First-principles data

B11 ZrAg (P4/nmm), -1.5% biaxial strain in the (100) plane / EAM (force field) / lowest zone-center optical phonon frequency (negative if imaginary) 114.5 1/cm
Mn2BiBr (P3m1), on the lattice of Mn2BiCl / PBE+U / maximum atom-resolved spin moment 4.499 μ_B
Cu9AlPt2 (P4/mmm, #123) / PW91 / volume per atom 12.7 Å^3/atom
AlTi3HfN3 (P-6m2, #187) / r2SCAN / unit cell dimension a 3.050 Å / lattice parameter c 23.67 Å / crystallographic density Dx 6.814 g/cc / average nearest-neighbour interatomic distance 2.215 Å
ordered Zn0.5Cd0.5Ga2O4 (F-43m, #216) / MACE-MPA-0 (machine-learned potential) / enthalpy of formation -1.85 eV per atom
VSi3C4 (P3m1, #156), cell parameters taken from ZrSi3C4 / LDA / calculated energy band gap 0.00 eV
In2S3 (Cc) / HSE06@PBE / calculated Eg^dir 2.519 eV; vs experiment: In2S3 (β, I41/amd): smallest direct gap 2.03 eV (300 K, optical)
low-temperature phase manganese bismuth / r2SCAN / volume per atom 24.3 Å^3/atom; vs experiment: volume 24.50 Å³/atom (diffraction)
CoIr (R-3m, #166) / r2SCAN / total magnetic moment per atom 0.00 μ_B/atom
vanadium pentasulfide (V2S5) (Cmmm, #65), P2/m before relaxation / PBE / DOS near EF (about ±0.2 eV) 0.517 states/eV per atom / spin polarization P close to the Fermi level 14.55 % / maximum atom-resolved spin moment 0.635 μ_B / relative total energy (Cmmm phase taken as zero) 0.00 meV atom⁻¹
CsCl-type ZnY, (111) biaxial strain, ε = -1% / LDA / volume per atom 20.7 Å^3/atom; vs experiment: unstrained ZnY (Pm-3m): volume 22.56 Å³/atom (diffraction)
Ti3LiSe6 (P-3m1, #164) / MACE-MPA-0 (machine-learned potential) (remark: doubtful: it includes the strain energy of another functional's geometry) / enthalpy of formation -1.15 eV per atom
W2Co2CS (Pmn21), +3% uniaxial strain along [010] / PBE / unit cell dimension a 3.819 Å / lattice constant b 5.397 Å / lattice parameter c 6.650 Å / crystallographic density Dx 12.83 g/cc / average nearest-neighbour interatomic distance 2.060 Å / shortest center-to-vertex distance in the Co coordination polyhedron 1.954 Å
PbNa2PBr (Cmmm, #65) / LDA (remark: doubtful) / DOS near EF (about ±0.2 eV) 0.184 states/eV per atom
ordered AlSb0.5As0.5 (P-4m2, #115) / PBE0 / calculated Eg^dir 2.053 eV
MgCu6O4 (P63mc, #186) / rigid-ion Morse (force field) (remark: doubtful: it relaxed to a cell whose proportions differ from the given one's by over 8%; without LO-TO splitting) / highest phonon wavenumber at q = 0 (without LO–TO splitting) 844 1/cm
spinel magnesium orthogermanate / PBEsol / electron effective mass 0.33 m₀
yttrium niobate (YNbO4) (P21, #4), (001) biaxial strain, ε = -2% / TPSS / orientationally averaged effective hole mass (harmonic average) 1.800 m₀ / E_strained − E_unstrained 10.06 meV atom⁻¹ / ⟨σ∥⟩ (tension positive) -6.530 GPa
rock-salt vanadium monohydride (Fm-3m, #225) / PBE / volume per atom 7.7 Å^3/atom
SnOsTe (Pmn21, #31) / PBEsol / enthalpy of formation 0.03 eV per atom
Ge2N2O (Cmc21, #36) / HSE06@PBE / calculated Eg^dir 4.262 eV
Sn3Zr3N8 (Imm2, #44) / PBE / lowest zone-center optical phonon frequency (negative if imaginary) 65.04 1/cm
AlGaInP3 (P3m1, #156), cell parameters taken from InGaAlAs3 / r2SCAN / arithmetic mean of the Voigt and Reuss shear moduli 41.35 GPa / isotropic Young's modulus in the Voigt–Reuss–Hill (VRH) scheme 96.88 GPa / elastic stiffness constant C11 108.8 GPa / elastic stiffness constant C12 22.03 GPa / elastic stiffness constant C13 15.38 GPa
Al3YSc2O9 (Cmmm, #65), at 6 GPa / SevenNet-0 (machine-learned potential) / volume per atom 9.8 Å^3/atom
L10 FeNi (P4/mmm, #123) / PBEsol / unit cell dimension a 2.474 Å / lattice parameter c 3.524 Å / crystallographic density Dx 8.818 g/cc / average nearest-neighbour interatomic distance 2.474 Å; vs experiment: a = 2.533, c = 3.582 Å (tetrataenite, tetraauricupride type, primitive tetragonal cell, Z=1); FeNi (tetrataenite, P4/mmm): density 8.275 g/cm³ (calculated from cell)
PtIr3 (Cmmm, #65), ε_[100] = +2.4%, uniaxial / PET-OMAD-S (machine-learned potential) / E_strained − E_unstrained 10.97 meV atom⁻¹ / uniaxial stress σ (positive in tension) 9.866 GPa
SnPb2Se3 (I4/mmm, #139), at 2 GPa / PBEsol / volume strain εV -3.337 %
ferric oxide (Fe2O3) (R-3c, #167), +1.6% biaxial strain in (0001), no Poisson relaxation / PBEsol (remark: doubtful: the run may have ended in a false, metastable or unconverged electronic or spin state) / DOS near EF (about ±0.2 eV) 0.846 states/eV per atom / spin polarization P close to the Fermi level -94.86 % / maximum atom-resolved spin moment 0.939 μ_B / E_strained − E_unstrained 7.179 meV atom⁻¹ / ⟨σ∥⟩ (tension positive) 9.224 GPa; vs experiment: unstrained Fe2O3 (α, corundum, R-3c): ordered moment 5 μB (for Fe, approximate, neutron diffraction)
Pd2Co3Fe (P3m1, #156) / PBE / DOS near EF (about ±0.4 eV) 1.025 states/eV per atom / spin polarization P close to the Fermi level -46.87 % / maximum atom-resolved spin moment 2.873 μ_B
Sn4Au (Ccce, #68), +2.4% strain along [001], no Poisson relaxation / PBEsol / DOS near EF (about ±0.2 eV) 0.440 states/eV per atom
scandium aluminate (ScAlO3) (R32, #155) / SevenNet-l3i5 (machine-learned potential) / arithmetic mean of the Voigt and Reuss shear moduli 95.68 GPa / isotropic Young's modulus in the Voigt–Reuss–Hill (VRH) scheme 246.8 GPa / elastic stiffness constant C11 351.9 GPa / elastic stiffness constant C12 154.1 GPa / elastic stiffness constant C13 117.2 GPa / elastic stiffness constant C33 295.7 GPa; vs experiment: ScAlO3 (perovskite, Pnma): shear modulus 140 GPa (isotropic aggregate)
A15 trichromium silicide / LAK (remark: doubtful: it includes the strain energy of another functional's geometry) / enthalpy of formation 0.14 eV per atom; vs experiment: formation enthalpy -30 kcal/mol (298 K)